Computed values

| formula | symmetry | system | experiment | theory | remark | result |
|---|---|---|---|---|---|---|
| LaMnAl6 | No. 123 | ferromagnetic (110) sheets with alternating magnetization | - | r2SCAN+rVV10 | - | density of states within about 0.4 eV of the Fermi energy 0.458 states/eV per atom; highest spin moment of any atom 2.877 μ_B |
| VTa2Si2 | No. 127 | - | - | DFT (LDA) | doubtful: it includes the strain energy of another functional's geometry | E_f -0.58 eV atom⁻¹ |
| SrCd2YTe4 | No. 10 | - | - | DFT-r2SCAN | - | density of states within about 0.2 eV of the Fermi energy 0.503 states/eV per atom; Hill shear modulus 16.00 GPa; Young's modulus E in the Hill approximation 42.24 GPa; polycrystalline Poisson's ratio ν (Hill average) 0.320; polycrystalline longitudinal elastic wave velocity vl 3.207 km s⁻¹; polycrystalline shear wave velocity 1.649 km s⁻¹ |
| hcp elemental iron | No. 194 | +3% [1-100] uniaxial strain | unstrained Fe (Im-3m): band gap 0 eV (a metal, no gap) | DFT-HSE06 | - | calculated band-gap energy 0.00 eV |
| Y3Co4As4 | No. 71 | - | - | r2SCAN+rVV10 | - | density of states within about 0.4 eV of the Fermi energy 0.633 states/eV per atom |
| neon (Ne) | No. 229 | - | Ne (solid, Fm-3m): band gap 21.4 eV (between occupied and unoccupied single-particle bands) | evGW0@r2SCAN | - | calculated min. direct gap 20.55 eV |
| FeSCl7 | No. 1 | - | - | TPSSh | - | calculated band-gap energy 2.59 eV |
| montroydite (mercury monoxide) | - | - | band gap 2.2 eV (at an unstated temperature) | DFT (LDA) | - | calculated band-gap energy 1.00 eV |